- SrTl in Pm-3m, #221: PW91 volume per atom 34.5 Å3/atom; vs experiment: volume 32.58 Å³/atom (diffraction)
- Li2MoCo3O8 in Cc, #9: PBE+U volume per atom 9.5 Å3/atom
- AuSb, sheet: DFT-PBE average DOS within approximately ±0.2 eV of the Fermi level 0.751 states/eV per atom
- BiPTa2O4Te4 in Cm, #8: PBE0@PBE (remark: doubtful: the step to a band edge, which was taken from another method's bands, may not hold here) calculated energy gap 1.38 eV